First-principles data

At the r2SCAN level, TiP-type AsHf [P6₃/mmc] shows a cell volume per atom of 19.8 Å3/atom. At the optB86b-vdW level, Ta5Se2 [I4/mmm] shows a cell volume per atom of 18.8 Å3/atom. According to r2SCAN+U, C₂MnNaO₆ [P1̄] has a cell volume per atom of 10.4 Å3/atom. At the r2SCAN level, MAX-phase GaNTi₂ shows a cell volume per atom of 12.9 Å3/atom. According to r2SCAN+rVV10, orthorhombic GePt has a cell volume per atom of 16.2 Å3/atom. In the lab, it shows a volume of 16.08 Å³/atom (diffraction). According to r2SCAN+U, LiMnO₄Ti [P4₃22] has a cell volume per atom of 10.6 Å3/atom. At the r2SCAN level, B₂Fe₃ [P4/mbm] shows a cell volume per atom of 8.8 Å3/atom. According to rev-vdW-DF2, CaO₃Sn [R3̄] has a cell volume per atom of 13.5 Å3/atom. Experiment gives it a volume of 13.29 Å³/atom (diffraction). At the r2SCAN level, orthorhombic GdInO₃ shows a cell volume per atom of 13.2 Å3/atom. As measured, GdInO3 (P63cm) has a volume of 14.27 Å³/atom (273 K, diffraction). According to r2SCAN+rVV10, CaOS₂V [C2/m] has a cell volume per atom of 16.0 Å3/atom. According to r2SCAN, Co₂Er₃Ge₄ [C2/m] has a cell volume per atom of 18.2 Å3/atom. According to r2SCAN+rVV10, Cs2Cu2Sb2Se5 [P-1] has a cell volume per atom of 30.2 Å3/atom. As measured, it has a volume of 30.42 Å³/atom (diffraction). At the r2SCAN level, AsCu₃S₃Se [Cm] shows a cell volume per atom of 18.9 Å3/atom. According to vdW-DF3-opt2, In₃Te₂ [R3̄m] has a cell volume per atom of 30.9 Å3/atom. At the r2SCAN level, LiRu₂Si [Fm3̄m] shows a cell volume per atom of 12.0 Å3/atom. At the r2SCAN+U level, Mg₂O₉V₄ [P1̄] shows a cell volume per atom of 10.0 Å3/atom. At the r2SCAN level, LaYBi [P4/nmm] shows a cell volume per atom of 32.9 Å3/atom. At the r2SCAN level, Ga7AlAs8 [F-43m] shows a cell volume per atom of 22.8 Å3/atom. According to r2SCAN, Ge₃LiSbTe₅ [R3m] has a cell volume per atom of 28.1 Å3/atom. At the r2SCAN level, GaGe₇Zr₄ [Pmm2] shows a cell volume per atom of 18.2 Å3/atom. According to r2SCAN, LiS₂Tb [R3̄m] has a cell volume per atom of 20.6 Å3/atom. At the r2SCAN level, ClKO₄ [Pnma] shows a cell volume per atom of 14.9 Å3/atom. In the lab, ClKO4 (Pnma) shows a volume of 14.80 Å³/atom (120 K, diffraction). According to r2SCAN+rVV10, CdSb₂ [I4₁22] has a cell volume per atom of 31.4 Å3/atom. At the r2SCAN+rVV10 level, Cd2SbAs2I [C2/c] shows a cell volume per atom of 28.9 Å3/atom. At the r2SCAN level, Ni₃Pa [P6₃/mmc] shows a cell volume per atom of 14.2 Å3/atom. At the r2SCAN+rVV10 level, Cl₆HfHg₃Te₂ [P2₁/c] shows a cell volume per atom of 28.9 Å3/atom. According to PBEsol, Heusler Ag₂LiSn [Fm3̄m] has a cell volume per atom of 17.6 Å3/atom. In the lab, Ag2LiSn (Fm-3m) shows a volume of 17.90 Å³/atom (293 K, diffraction). At the r2SCAN level, lapieite (CuNiS₃Sb) shows a cell volume per atom of 18.8 Å3/atom. According to r2SCAN+rVV10, Y3InO6 [Ia-3] has a cell volume per atom of 14.4 Å3/atom. At the r2SCAN level, NpSb [P4/mmm] shows a cell volume per atom of 28.1 Å3/atom. As measured, NpSb (Fm-3m) has a volume of 30.58 Å³/atom (diffraction). According to HSEsol, zincite (OZn) has a cell volume per atom of 11.6 Å3/atom. Experimentally, OZn (P63mc) has a volume of 11.90 Å³/atom (293 K, diffraction). At the r2SCAN level, Ba₁₁C₂N₁₀ [P4₂/mnm] shows a cell volume per atom of 23.6 Å3/atom.